First-principles data

Sc4AsTeSe3 in P-1, ordered, space group P-1, 39% unlike pairs / HSE06 hybrid DFT / mean density of states in a window of roughly ±0.4 eV centred on EF: 0.279 states/eV per atom
VPtSe2Te2 in Cm, parallel (FM) spin order / HISS / mean density of states in a window of roughly ±0.4 eV centred on EF: 0.173 states/eV per atom / near-EF spin polarization: 16.47 % / largest on-site spin moment: 1.448 μB
Ti3SnSe3Te5 in P3m1, with the lattice vectors of Ti3VSe3Te5 / TM / mean density of states in a window of roughly ±0.4 eV centred on EF: 0.611 states/eV per atom
CuPTe3 in P42/mnm, -0.75% biaxial strain in the (001) plane / HSE06 hybrid DFT / mean density of states in a window of roughly ±0.4 eV centred on EF: 0.327 states/eV per atom
Ag9Zn2 in C2/m / DFT (PBEsol) / mean density of states in a window of roughly ±0.4 eV centred on EF: 0.268 states/eV per atom
Fe5Co5PtNi in Imm2, -0.5% biaxial strain in the (001) plane / DFT (PBEsol) / mean density of states in a window of roughly ±0.4 eV centred on EF: 0.870 states/eV per atom / near-EF spin polarization: -58.32 % / largest on-site spin moment: 2.878 μB / strain energy per atom: 0.189 meV per atom / ⟨σ∥⟩ (tension positive): -0.521 GPa
PbHgTe2 in C2/m / OFR2 / mean density of states in a window of roughly ±0.4 eV centred on EF: 0.345 states/eV per atom
MnPt2Pd8 in C2/m, ferromagnetic (001) sheets with alternating magnetization / DFT (PBEsol) / mean density of states in a window of roughly ±0.4 eV centred on EF: 1.348 states/eV per atom / largest on-site spin moment: 3.882 μB / energy relative to the FM-initialized state: -8.79 meV per Mn atom
HfFe6Ge6 in P6/mmm, -2.4% biaxial strain parallel to (10-10) / AM05 / mean density of states in a window of roughly ±0.4 eV centred on EF: 0.962 states/eV per atom / near-EF spin polarization: -42.30 % / largest on-site spin moment: 1.264 μB; vs expt.: HfFe6Ge6 (P6/mmm): ordered moment 1.9 μB (for Fe, at a low temperature, by neutron diffraction, on a powder)
TiV3Rh12 in Im-3m / DFT (PBEsol) / mean density of states in a window of roughly ±0.4 eV centred on EF: 0.723 states/eV per atom
Co6Cu2AgAl6 in Fmmm / r2SCAN meta-GGA / mean density of states in a window of roughly ±0.4 eV centred on EF: 0.582 states/eV per atom / near-EF spin polarization: -51.50 % / largest on-site spin moment: 1.491 μB
WTa2Al8 in C2/m, uniaxially strained by -3% along [001], zero transverse strain / OFR2 / mean density of states in a window of roughly ±0.4 eV centred on EF: 0.364 states/eV per atom
TiSnPt10P2 in I4/mmm / LAK / mean density of states in a window of roughly ±0.4 eV centred on EF: 0.471 states/eV per atom
ordered Ta0.5Nb0.5Pt7 in P-1 / r2SCAN+rVV10 / mean density of states in a window of roughly ±0.4 eV centred on EF: 0.753 states/eV per atom
Au8Zn2Al in C2/m / SOGGA11 / mean density of states in a window of roughly ±0.4 eV centred on EF: 0.275 states/eV per atom
Pd3Te8 in R-3, at 4 GPa / DFT-LDA / mean density of states in a window of roughly ±0.4 eV centred on EF: 0.501 states/eV per atom
Nb2CoAl4 in Cm, ferromagnetic (001) sheets with alternating magnetization / r2SCAN meta-GGA / mean density of states in a window of roughly ±0.4 eV centred on EF: 0.413 states/eV per atom / largest on-site spin moment: 1.497 μB / total energy with respect to the ferromagnetically initialised solution: 3.20 meV per Co atom
NbSn4S8Se2 in P3m1 / BEEF-vdW / mean density of states in a window of roughly ±0.4 eV centred on EF: 0.168 states/eV per atom
PtPd2Cu9 in P4/mmm / r2SCAN meta-GGA / mean density of states in a window of roughly ±0.4 eV centred on EF: 0.357 states/eV per atom
TiW2CrN4 in P3m1, -1.2% biaxial strain parallel to (0001) / optPBE-vdW / mean density of states in a window of roughly ±0.4 eV centred on EF: 0.524 states/eV per atom
ordered Hf0.8Zr0.2Se1.6Te0.4 in P3m1, under an applied pressure of 4 GPa / rev-vdW-DF2 / mean density of states in a window of roughly ±0.4 eV centred on EF: 0.214 states/eV per atom
Pt4CoCuAl6 in I4/mmm / r2SCAN meta-GGA / mean density of states in a window of roughly ±0.4 eV centred on EF: 0.339 states/eV per atom
Ir3Cd7 in Im-3m, -1% biaxial strain parallel to (111) / OFR2 / mean density of states in a window of roughly ±0.4 eV centred on EF: 0.493 states/eV per atom
ordered W0.75Mo0.25N in Pmm2 / r2SCAN meta-GGA / mean density of states in a window of roughly ±0.4 eV centred on EF: 0.501 states/eV per atom / energy difference ΔE with respect to the Imm2 ordered configuration: -1.509 meV per atom
NbWSe5 in P21/m, +2.4% biaxial strain in (100), no Poisson relaxation / r2SCAN+rVV10 / mean density of states in a window of roughly ±0.4 eV centred on EF: 0.185 states/eV per atom / strain energy per atom: 11.86 meV per atom / ⟨σ∥⟩ (tension positive): 3.503 GPa
ordered Mg0.5Cd0.5B2 in Pmmm / r2SCAN meta-GGA / mean density of states in a window of roughly ±0.4 eV centred on EF: 0.190 states/eV per atom
Zr2Ti5C3N4 in R3m / TASK / mean density of states in a window of roughly ±0.4 eV centred on EF: 0.291 states/eV per atom
Ti2MoRh in Fm-3m / rSCAN / mean density of states in a window of roughly ±0.4 eV centred on EF: 0.782 states/eV per atom
C6H8N8S8 in C2/m, under an applied pressure of 3 GPa / r2SCAN+D3(BJ) / mean density of states in a window of roughly ±0.4 eV centred on EF: 0.117 states/eV per atom
Ta3Pb in I-42m / r2SCAN meta-GGA / mean density of states in a window of roughly ±0.4 eV centred on EF: 0.527 states/eV per atom / shear modulus (VRH average): 47.10 GPa / Young's modulus E in the Hill approximation: 127.9 GPa / Hill-averaged Poisson ratio: 0.358 / longitudinal acoustic velocity (polycrystalline average): 3.701 km s⁻¹ / isotropic aggregate VS: 1.741 km s⁻¹
Cr3FeCo4 in I4/mmm / DFT-LDA (remark: doubtful) / mean density of states in a window of roughly ±0.4 eV centred on EF: 1.241 states/eV per atom / near-EF spin polarization: -0.20 % / largest on-site spin moment: 0.974 μB
TaNb7N4 in P3m1 / DFT (PBEsol) / mean density of states in a window of roughly ±0.4 eV centred on EF: 0.414 states/eV per atom